Task: estimate the LDA result for rutile nickel fluoride (P42/mnm).
Answer: aggregate shear modulus 41.2 GPa, polycrystalline Young's modulus E 113 GPa, aggregate Poisson's ratio 0.372, C11 165 GPa, C12 142 GPa and C13 120 GPa
Measurements on it find a shear modulus of 45.2 GPa (single crystal, Voigt-Reuss-Hill average of measured single-crystal constants), a Poisson's ratio of 0.331 (rutile, 300 K, Hill average from single-crystal elastic constants, ultrasonic pulse), a C11 of 145 GPa (300 K, ultrasonic pulse superposition), a C12 of 110.4 GPa (300 K, ultrasonic pulse superposition) and a C13 of 90.9 GPa (300 K, ultrasonic pulse superposition).

Q: What does LDA give for alpha-silver gallium oxide?
A: The aggregate shear modulus is 54.5 GPa, the polycrystalline Young's modulus E is 148 GPa, the aggregate Poisson's ratio is 0.358, the C11 is 269 GPa, the C12 is 99.9 GPa and the C13 is 97.2 GPa.